cubic MoFe₃ (space group Pm3̄m) | r2SCAN (remark: doubtful) | average DOS within approximately ±0.2 eV of the Fermi level 0.634 states/eV per atom | mean Fermi velocity ⟨v_F⟩ 3.667 10⁵ m/s | spin polarization ratio near the Fermi energy -65.06 % | Voigt–Reuss–Hill shear modulus 66.69 GPa | isotropic Young's modulus in the Voigt–Reuss–Hill (VRH) scheme 181.2 GPa | C11 246.1 GPa
Heusler TiCo2Al (space group Fm-3m) | PBEsol | ΔE_f -0.64 eV per atom [measured: formation enthalpy = -220 kJ/mol (powder, 298 K, high-temperature direct synthesis calorimetry)]
tetragonal RuGa₂ (space group P4/mmm) | r2SCAN | density ρ 7.962 g/cm³ | average distance from each atom to its closest neighbor 2.536 Å | lattice constant a 4.198 Å | unit-cell edge length c 2.847 Å | ⟨d_NN⟩ (Ga site, 15-fold coordination) 3.218 Å
rhombohedral SrAuS₂ (space group R3̄m) | MACE-MPA-0 (machine-learned potential) | lowest optical phonon frequency at Γ (imaginary shown as negative) 74.39 cm⁻¹